r2SCAN run on YZrN2 (R-3m) finished: volume per atom = 13 A^3/atom
r2SCAN+rVV10 run on rhombohedral Ca2Y2Se5 (R-3m) finished: volume per atom = 27 A^3/atom
r2SCAN run on orthorhombic HfTi12Ge11O48 (Cmmm) finished: volume per atom = 10 A^3/atom
r2SCAN run on rhombohedral Hf9N8Te8 (R-3m) finished: volume per atom = 20 A^3/atom
r2SCAN run on monoclinic Th2Ir2Pt4Ga (C2) finished: volume per atom = 19 A^3/atom
r2SCAN run on tetragonal BaZr4Tc3Sb (I4/mmm) finished: volume per atom = 23 A^3/atom
r2SCAN run on orthorhombic KSrPO4 (potassium strontium phosphate) (Pnma) finished: volume per atom = 14 A^3/atom; vs measured: volume 14.08 Å³/atom (293 K, diffraction)
r2SCAN run on monoclinic LiCaGaN2 (P21/c) finished: volume per atom = 12 A^3/atom
r2SCAN+rVV10 run on Ac5Sb4F3 (C2) finished: volume per atom = 31 A^3/atom
r2SCAN+rVV10 run on Ag2GeS3 (Cmc21) finished: volume per atom = 22 A^3/atom; vs measured: volume 22.06 Å³/atom (diffraction)
r2SCAN run on Ir4B3 (Immm) finished: volume per atom = 12 A^3/atom
r2SCAN+rVV10 run on tetragonal Li2PbCd13Se16 (I-42m) finished: volume per atom = 28 A^3/atom